Simulation summary

Formula, Space group, Case, Functional, Remark, Result, observed
SiSb, "R3m, rhombohedral", -, HSE12, -, computed band-gap energy 0.7 eV, -
Ag2CuIn, P3m1, at 8 GPa, r²SCAN, -, lattice parameter along the a axis 2.905 angstrom; lattice constant c 8.890 angstrom; crystallographic density D_x 10.07 g cm⁻³; mean NN distance 2.709 angstrom; shortest In–neighbor distance in the first coordination shell 2.715 angstrom; d_max from In to its first coordination shell 2.945 angstrom, -
V₂CrIr₉, "P4/mmm, tetragonal", -, HSE12, -, net magnetic moment μ 0.2 μB per atom, -
MgZn₄S₃Se₂, "R3m, rhombohedral", -, LDA, -, orientationally averaged effective hole mass (harmonic average) 0.362 m_0, -
PdSe₂, "Pa-3, cubic", -, SG4, -, density of states N(E) averaged over approximately E_F ± 0.4 eV 0.561 states/eV per atom, -
C₂₄H₁₂B₂N₄S₄, "P-1, triclinic", at 0.5 gigapascals, r²SCAN+D4, -, computed band-gap energy 0.7 eV, -
YTa₇O₁₉, "P-6c2, hexagonal", -, SCAN+rVV10, -, computed band-gap energy 3.7 eV, -
ordered ZnP₀.₅As₁.₅, "Cmc2₁, orthorhombic", -, PBEsol, -, volume per atom 21 Å³/atom, -
YSO, "P1, triclinic", "64% unlike-species pairs, Cm ordering", HSE06, doubtful: it includes the strain energy of another functional's geometry, relative energy taking the Cm atomic ordering with 82% unlike-species pairs as zero 35.42 meV per atom, -
ordered In₀.₅Ga₀.₅P, "P3m1, trigonal", -, HSE06, -, computed direct band gap 1.336 eV; orientationally averaged effective hole mass (harmonic average) 0.287 m_0, "In0.5Ga0.5P (alloy, F-43m): band gap = 1.9 eV (295 K)"
Cu₂MoCl₆, "R-3, rhombohedral", (0001) plane strained biaxially by +1.5%, HSE12s, -, max. atomic spin moment m_s 1.795 μ_B, -
GaAlTe₃, "Cmc2₁, orthorhombic", -, r²SCAN+D3(BJ), -, formation energy -0.4 eV atom⁻¹, -